[PBE+D2] Fe2OSe [P4/mmm, #123] (remark: not the ground state): cell volume per atom = 13.4 A^3/atom
[SevenNet-l3i5 (machine-learned potential)] Mg2Hg3Te5 [Imm2, #44]: cell volume per atom = 36.1 A^3/atom
[GFN1-xTB (tight binding)] MnP-type NiSi [Pnma], +1% uniaxial strain along [010] (remark: doubtful: it relaxed to a cell whose proportions differ from the given one's by over 8%): cell volume per atom = 14.0 A^3/atom [experiment: unstrained NiSi (Pnma): volume 12.09 Å³/atom (diffraction)]
[LDA+U] CuInCl4 [Cmmm, #65], at p = 6 GPa: cell volume per atom = 19.3 A^3/atom
[DFT-PBEsol] InScN2 [P3m1]: cell volume per atom = 11.8 A^3/atom
[DFT-PBEsol] molybdenum phosphide [P63/mmc, #194], initial space group P63mc: cell volume per atom = 14.1 A^3/atom [experiment: MoP (P-6m2): volume 14.35 Å³/atom (diffraction)]
[DFT (LDA)] Sn4S3Se5 [Cm, #8], +1% equibiaxial strain in (100): cell volume per atom = 23.7 A^3/atom
[PET-OMat-S (machine-learned potential)] SnSi4Ge5 [I-4], +1.6% uniaxial strain along [001]: cell volume per atom = 23.4 A^3/atom
[DFT (r2SCAN)] copper diphosphide [P21/c, #14], uniaxial strain ε = +2.4% along [010]: cell volume per atom = 16.1 A^3/atom [experiment: unstrained CuP2 (P21/c): volume 16.14 Å³/atom (diffraction)]
[GFN1-xTB (tight binding)] aluminum arsenide: cell volume per atom = 21.7 A^3/atom [experiment: volume 22.67 Å³/atom (diffraction)]
[MACE-MPA-0 (machine-learned potential)] Hf5VCN5 [P3m1, #156], at p = 8 GPa: cell volume per atom = 11.0 A^3/atom
[SCAN] CuPt-ordered Ga2AsSb [R3m]: cell volume per atom = 25.6 A^3/atom